DFT results

Formula	Symmetry	System	Functional	Remark	Result	lab value
orthorhombic CaAu2Zn5	Immm, No. 71	-	PBEsol	-	bulk modulus 74 GPa	-
rhombohedral CoNiCu2	R3m, No. 160	-	PET-OMat-S (machine-learned potential)	-	C44 55.92 GPa; νH 0.321; longitudinal sound velocity vl (polycrystalline) 5.361 km s⁻¹; vt (polycrystal) 2.752 km s⁻¹; Debye temperature ΘD from the average sound velocity 409.2 K	-
(311) cubic uranium trisilicide surface	Pm-3m, No. 221	12.0 Å film	HSEsol	-	calculated electronic band gap 0.0 eV	bulk USi3 (Pm-3m): band gap = 0 eV (a metal, no gap)
(100) monoclinic magnesium sesquicarbide surface	C2/m, No. 12	14.0 Å film	r2SCAN	-	E_vac − E_VBM 4.1 eV	-
rhombohedral Mg4Ag3Ge	R-3m, No. 166	neutral germanium vacancy defect, 32-atom cell	r2SCAN	-	mean outward NN displacement Δr around the defect -0.077 Å; largest displacement of a host atom 0.089 Å	-
tetragonal CuCd6InO8	P-42m, No. 111	neutral oxygen vacancy defect (next to 3 Cd and 1 In), 32-atom cell, from the pure elements	BLYP	doubtful: it includes the strain energy of another functional's geometry	energy of formation 2.7 eV	-
(10-10) hexagonal Mg3Y3Pd2Au surface	P-62m, No. 189	12.9 Å film	r2SCAN	-	WF 3.2 eV	-
orthorhombic FeGaGe	Fddd, No. 70	aluminum-on-germanium substitution, 1 in 12	HSE06	doubtful: it includes the strain energy of another functional's geometry	energy of substitution -0.5 eV	-
(110) cubic AgInBi surface	F-43m, No. 216	9.6 Å film	PBEsol+D3(BJ)	doubtful	D(E) averaged from about 0.2 eV below to about 0.2 eV above EF 0.598 states/eV per atom	-
(010) monoclinic La6Ru2Zn surface	C2/m, No. 12	5.2 Å film	r2SCAN	-	WF 2.6 eV	-
rhombohedral Hf3S3Se2Te	R3, No. 146	2D sheet, 2 layers	HSEsol	-	calculated electronic band gap 1.1 eV	-
MgB4	Pnma	Lu substituting for Mg, 1 in 8	r2SCAN	-	calculated ε(lowest unoccupied) − ε(highest occupied) 0.000 eV	-
(001) tetragonal Ti6C2O surface	P4_2/mnm, No. 136	13.7 Å film	r2SCAN	-	surface energy σ 3.3 J/m2	-
(101) tetragonal tricalcium aluminate surface	I4/mmm, No. 139	10.8 Å film	WC	-	E_vac − E_VBM 4.8 eV	-
cubic Ba2Ir3O9	I23, No. 197	-	r²SCAN+rVV10	doubtful: it includes the strain energy of another functional's geometry	heat of formation -1.6 eV/atom	-
(100) monoclinic Sc3Ir2Ga4 surface	C2/m, No. 12	8.5 Å film	r2SCAN	-	surface energy σ 1.6 J/m2	-
orthorhombic MgZr3Pt2PdIn2	Amm2, No. 38	-	SevenNet-0 (machine-learned potential)	without LO-TO splitting	ω_max(Γ) 266 cm⁻¹	-
trigonal Sc6PtSn2	P31m, No. 157	cadmium-on-tin substitution, 1 in 12	HSE06	-	D(E) averaged from about 0.4 eV below to about 0.4 eV above EF 0.783 states/eV per atom	-
monoclinic Ta2PdS6	C2/m, No. 12	-	optB88-vdW	doubtful: it includes the strain energy of another functional's geometry	heat of formation -1.0 eV/atom	-
trigonal Pd2In3	P-3m1, No. 164	tantalum-on-palladium substitution, 1 in 12	HISS	-	D(E) averaged from about 0.4 eV below to about 0.4 eV above EF 0.265 states/eV per atom	-
hexagonal SnSSe	P6_3mc, No. 186	2D sheet, 2 layers	LAK	doubtful	EA 5.6 eV	-
Ti3WRu2	P4/mmm	(110) surface, 4.3 Å film	HSE06	doubtful: it includes the strain energy of another functional's geometry	surface energy σ 2.7 J/m2	-
In2Sb3GaTe9	Cm	-	rev-vdW-DF2	-	volume 31 Å^3/atom	-
(110) tetragonal Pb4SSe2Te surface	P4/mmm, No. 123	6.2 Å film	HSE06	-	calculated electronic band gap 1.5 eV	-
monoclinic Sn4GeSi9	Cm, No. 8	neutral tin vacancy defect (site 4 of 4), 42-atom cell, from the pure elements	PBEsol	doubtful: a label or description may not fit the structure that was computed	energy of formation 1.5 eV	-
hexagonal Sc2AsTe	P6_3/mmc, No. 194	neutral native arsenic interstitial, 32-atom cell, from the pure elements	LDA	doubtful: it includes the strain energy of another functional's geometry	energy of formation 2.8 eV	-
CaFeTaO5	C2/c	-	r2SCAN	-	maximum site-projected spin moment 3.983 μ_B; median optical transition energy E_med 6.772 eV	-
tricopper silicide	-	(0001)-cut slab, about 8 Å thick, with Pd for the outermost Cu	PBEsol	doubtful	D(E) averaged from about 0.2 eV below to about 0.2 eV above EF 0.423 states/eV per atom	-
Cd2Mg2STe3	Cm	-	PET-OMat-S (machine-learned potential)	-	volume 32 Å^3/atom	-
Co2Ni3	R-3m	(10-11) surface, 8.4 Å film	r²SCAN+rVV10	-	net magnetic moment μ 1.2 μ_B/atom	-
tetragonal UFeGa5	P4/mmm, No. 123	-	vdW-DF2	-	D(E) averaged from about 0.4 eV below to about 0.4 eV above EF 0.933 states/eV per atom; spin polarization near EF 19.80 %; maximum site-projected spin moment 1.417 μ_B	-
monoclinic Ba2V3O9	P2_1, No. 4	germanium-on-oxygen substitution (site 7 of 9), 1 in 18	r²SCAN+rVV10	doubtful	energy of substitution 6.3 eV	-